r2SCAN+D3(BJ)-ATM predicts that the Ta_Hf defect in HfPd6Al (P4/mmm) (1 in 4) has a substitution energy of 1.3 eV.

r2SCAN+D3(BJ)-ATM gives ScHfTaO6 (100) (P42nm) (4.8 Å film) a surface energy σ of 1.4 J m-2.

r2SCAN+SOC predicts that the neutral Zr_Al defect (next to 5 Al, 8 Cu and 1 Zr) in ZrCu7Al5 (Cm) (26-atom cell) has a mean density of states in a window of roughly ±0.4 eV centred on EF of 0.325 states/eV per atom.

hybrid DFT (HSE06) gives Co2CuSn4 (0001) (R-3m) (8.7 Å film) (remark: doubtful: it includes the strain energy of another functional's geometry) a surface energy σ of 1.0 J m-2.

MACE-MPA-0 (machine-learned potential) predicts that the (100) surface of Ti5PtZn2 (I4/mmm) (5.7 Å film) has a surface energy σ of 1.6 J m-2.

DFT (r2SCAN) gives Li2ZnSiSeSTe2 (P1) a K0 of 38 GPa.

DFT (PBEsol) gives a (110) film of VMnAl2 (about 12 Å thick, with Si for the outermost Al) (remark: doubtful) a mean density of states in a window of roughly ±0.2 eV centred on EF of 0.458 states/eV per atom, a spin polarisation near the Fermi level of -55.68 % and a highest spin moment of any atom of 1.578 μB.

DD-RSH-CAM gives Nb substituting for Si (site 2 of 4) in SiO2 (P1) (25% Nb) (remark: doubtful) a theoretical widest DOS gap near the Fermi level EF of 6.608 eV. Experimentally, undoped SiO2 (phase not stated) has a band gap of 9.0 eV (300 K).

vdW-DF2 predicts that Ac4CoCl5 (100) (Immm) (8.0 Å film) (remark: doubtful: it includes the strain energy of another functional's geometry) has a surface energy σ of 0.5 J m-2.

PET-OMat-S (machine-learned potential) gives a neutral Ni-on-Pt antisite (site 2 of 4) in TiPt4Ni3Si8 (Pm) (32-atom cell, from the pure elements) an E_f of 0.5 eV.

hybrid DFT (HSE06) gives the (100) surface of Mn2Hg5 (P4/mbm) (4.9 Å film) a theoretical band-gap energy of 0.0 eV.

DFT (LDA) predicts that Al substituting for Ga in α-AgGaO2 (R-3m) (1 in 13) (remark: doubtful: it includes the strain energy of another functional's geometry) has a substitution energy of -3.1 eV.

MGGAC predicts that the neutral v_As defect in BaGeAs2O8 (C2/m) (36-atom cell) has a total spin moment per cell of 1.001 μB and a highest spin moment of any atom of 0.688 μB.

DFT (r2SCAN) predicts that a (001) film of LaIrGe2 (about 9 Å thick, with Ni for the outermost Ir) has a work function Φ of 3.9 eV.

DFT (r2SCAN) gives the Te_Se defect (2-fold site) in a sheet of WSnS2Se2 (12.5% Te) (remark: doubtful) a mean density of states in a window of roughly ±0.4 eV centred on EF of 0.344 states/eV per atom.

DFT (PBEsol) predicts that a (100) film of Sc6CN2 (about 14 Å thick (on the ordered crystal's own axes), with Al for the outermost Sc) has an avg. NN distance rNN of 2.057 Å, an out-of-plane distance between the outermost atoms of 10.86 Å and a first-neighbor distance from a substitutional site to the film's host atoms of 1.815 Å.

DFT (r2SCAN) gives the neutral v_Ga defect (site 2 of 2) in Sc9Ga3O2 (P-3m1) (28-atom cell, from the pure elements) (remark: doubtful: the cell, or its vacuum, may be too small for this result) an E_f of 3.2 eV.

r2SCAN+SOC predicts that the neutral Sn_Au defect (site 3 of 4) in Au9Ag2Sn (P4/mmm) (24-atom cell, from the pure elements) (remark: doubtful) has an E_f of 0.0 eV.

DFT (PBEsol) gives V3B4 (C2/m) an atomic volume of 8 Å3/atom. When V3B4 (Immm) is measured, the volume is 8.52 Å³/atom (diffraction).

hybrid DFT (HSE06) predicts that the (110) surface of Mn2As2O7 (C2/m) (5.2 Å film) (remark: not the ground state) has a theoretical band-gap energy of 3.7 eV.

PET-OMAD-S (machine-learned potential) gives a neutral As-on-P antisite in In4PAs3 (Pmn21) (32-atom cell, from the pure elements) an E_f of 0.0 eV.

r2SCAN+SOC predicts that the Ge_As defect (site 1 of 2) in Al2PAs (C222) (1 in 12) (remark: doubtful: it includes the strain energy of another functional's geometry) has a substitution energy of 2.4 eV.

DFT (PBEsol) predicts that the Bi_Ca defect in CaLa2Se4 (P2/m) (1 in 4) has a theoretical energy gap between occupied and unoccupied states of 0.000 eV.

DFT (LDA) gives the neutral v_F defect in matlockite-type BaFCl (24-atom cell, from the pure elements) (remark: doubtful: it includes the strain energy of another functional's geometry) an E_f of 7.3 eV.

DFT (r2SCAN) gives YScZnIn (P42/mmc) an atomic volume of 23 Å3/atom.

hybrid DFT (HSE06) gives the (010) surface of Mo3GeSi5 (Imm2) (9.6 Å film) a work function Φ of 4.7 eV.

DFT (PBEsol) gives HgZnS2 (010) (Pna21) (15.9 Å film) an electron affinity χ of 4.6 eV.

MS1 predicts that VRh2Pt (100) (Ama2) (8.6 Å film) has a mean density of states in a window of roughly ±0.2 eV centred on EF of 0.992 states/eV per atom.

DFT (r2SCAN) gives the Cu_Rh defect in FeIr9Rh2 (P4/mmm) (1 in 8) a mean density of states in a window of roughly ±0.4 eV centred on EF of 0.998 states/eV per atom, a spin polarisation near the Fermi level of 8.60 % and a highest spin moment of any atom of 3.272 μB.

DFT (PBEsol) predicts that the Ge_Bi defect (site 2 of 2) in Sr2Bi2O5 (P21/m) (1 in 8) has a theoretical energy gap between occupied and unoccupied states of 0.552 eV.

DFT (PBEsol) gives MoRu3Si2 (101) (P4/mmm) (11.0 Å film) a surface energy σ of 3.0 J m-2.

PBEsol+SOC predicts that the neutral v_Tl defect in Na2AgTlF6 (R3) (40-atom cell) has a total spin moment per cell of 2.97 μB, a highest spin moment of any atom of 0.534 μB and a maximum absolute local orbital moment of 0.105 μB.